Cs2MoOCl5(100) surface (space group I4mm, tetragonal), t_film = 10.7 Å by HSE12s -> net moment 0.11 μB/atom
FeCoAl2 (space group Pmma) by DFT (PBEsol) -> density of states within about 0.4 eV of the Fermi level 0.763 states/eV per atom, spin polarisation near the Fermi level -36.94 %, largest spin moment on one atom 0.545 μB
CaMgAuAl(001) surface (space group C2/m, monoclinic), t_film = 22.7 Å by PBEsol+D3(BJ) (remark: doubtful: it includes the strain energy of another functional's geometry) -> surface energy 1.36 J/m2
Sc5Ag4Zn(101) surface (space group P4/mmm, tetragonal), t_film = 13.2 Å by DFT (r2SCAN) -> theoretical band gap 0.00 eV
Pd8AuSn6 (space group R-3, rhombohedral), Pt-on-Pd substitution (12-fold site), on 1 of 16 sublattice sites by DFT (r2SCAN) -> substitution energy 0.21 eV
HfNb4N5 (space group I4/m, tetragonal) by DFT (PBEsol) -> bulk modulus 312 GPa
antifluorite Mg2Si, Sn-on-Si substitution, on 1 of 16 sublattice sites by hybrid DFT (HSE06) -> substitution energy 0.02 eV
Ca2ZnNAs (space group P4/mmm) by DFT (r2SCAN) -> lattice constant a 4.868 Å, lattice constant c 3.901 Å
Cd5SSe2Te2(010) surface (space group Cm, monoclinic), t_film = 8.8 Å by PBEsol+D3 -> ionization energy 5.59 eV
SrLaAgSSe2 (space group Cmcm), As substituting for Se, 1 in 12 by EV93 (remark: doubtful) -> net spin moment of the cell 0.333 μB, largest spin moment on one atom 0.094 μB
ZrSnS4 (space group P2_1/m, monoclinic), two-dimensional structure, layer count 2 by HISS -> electron affinity 5.18 eV
BaMgAuAg (space group R3m), (11-20) surface, 9.5 Å film by DFT (LDA) (remark: doubtful: it includes the strain energy of another functional's geometry) -> surface energy 0.97 J/m2
Ba2Sr2SO3 (space group I4/mmm, tetragonal) by hybrid DFT (HSE06) -> density 4.849 g/cm³, mean distance to the nearest neighbour 2.628 Å, lattice constant a 5.808 Å, lattice constant c 10.76 Å, mean distance from O to its 6 nearest neighbours 2.811 Å, mean distance from S to its 6 nearest neighbours 2.911 Å
Hf3RhCu2, (110) slab, ~9 Å slab cut parallel to the {110} planes of the cubic parent structure by DFT (PBEsol) -> work function 4.00 eV
Pd6AuAg (space group P4/mmm, tetragonal), neutral Ag-on-Au antisite, cell size N_atoms = 32 by optB88-vdW -> density of states within about 0.4 eV of the Fermi level 1.127 states/eV per atom
Rb2KRhCl6 (space group P-3m1, trigonal), neutral H interstitial, cell size N_atoms = 30 by DSH -> theoretical widest gap near the Fermi level 5.349 eV, theoretical gap between filled and empty levels 5.349 eV, net spin moment of the cell 1 μB, largest spin moment on one atom 0.832 μB
MoPt2 (space group Cmcm, orthorhombic), neutral vacancy on the Mo sublattice, cell size N_atoms = 36 by r²SCAN+rVV10 -> density of states within about 0.4 eV of the Fermi level 0.619 states/eV per atom
Tl2MnCl2Br4(101) surface (space group I4/mmm, tetragonal), t_film = 11.4 Å by r²SCAN+rVV10 (remark: doubtful: it includes the strain energy of another functional's geometry) -> surface energy 0.17 J/m2
NaAgGaAlO4 (space group I-4, tetragonal) by MACE-MPA-0 (machine-learned potential) -> volume 13.4 Å³/atom
Co5Ga4Al (space group P4/mmm), (110) surface, 8.0 Å film by DFT (r2SCAN) -> mean distance to the nearest neighbour 2.415 Å, distance between the film's outermost nuclei 6.400 Å, shortest distance between two atoms 2.365 Å
Si4C (space group Imm2, orthorhombic), Bi-on-Si substitution (site 2 of 5), on 1 of 40 sublattice sites by PET-OMAD-S (machine-learned potential) -> substitution energy 3.07 eV
In7As2Sb5 (space group P1, triclinic) by hybrid DFT (HSE06) -> theoretical widest gap near the Fermi level 0.244 eV, theoretical gap between filled and empty levels 0.244 eV
zinc-blende HgSe (space group F-43m) by SCAN+rVV10 -> theoretical gap between filled and empty levels 0.000 eV
Cu3TaNbO8 (space group P1, triclinic) by DFT (r2SCAN) (remark: not the ground state) -> net moment 0.23 μB/atom
CePd2Al7In (space group Cm, monoclinic) by HSE12s -> net moment 0.09 μB/atom
Mg2Hg2SeTe3 (space group Pm, monoclinic) by DFT (PBEsol) -> transverse speed of sound in a polycrystal 1.450 km/s, elastic Debye temperature 152.8 K
SrPb2Sn3Se9 (space group C2, monoclinic) by MACE-MPA-0 (machine-learned potential) (remark: doubtful: it relaxed to a cell whose proportions differ from the given one's by over 8%) -> shear modulus (Hill average) 4.03 GPa, Young's modulus (Hill average) 11.28 GPa, highest zone-centre vibration of the computed cell 179.4 cm⁻¹, energy of mixing from PbSnSe3 and SrSnSe3 in the Amm2 structure -11.22 meV/atom, Poisson's ratio (Hill average) 0.401, longitudinal speed of sound in a polycrystal 2.163 km/s
Ba2In3Bi2 (space group C2/m, monoclinic) by hybrid DFT (HSE06) -> density of states within about 0.2 eV of the Fermi level 0.387 states/eV per atom
CaZnO2 (space group Pnma, orthorhombic) by DFT (r2SCAN) -> energy of formation -2.42 eV/atom
TiRh7 (space group Fm-3m) by WC -> density of states within about 0.4 eV of the Fermi level 1.014 states/eV per atom
Li2Ti6O13 (space group C2/m), Ta substituting for Ti (site 2 of 3), 1 in 12 by DFT (r2SCAN) -> theoretical widest gap near the Fermi level 3.404 eV, theoretical gap between filled and empty levels 0.000 eV; vs measured: undoped Li2Ti6O13 (C2/m): band gap 3.52 eV (powder)
La4YCu5 (space group P4/mmm), K substituting for La (14-fold site), 25% K by hybrid DFT (HSE06) -> density of states within about 0.4 eV of the Fermi level 0.740 states/eV per atom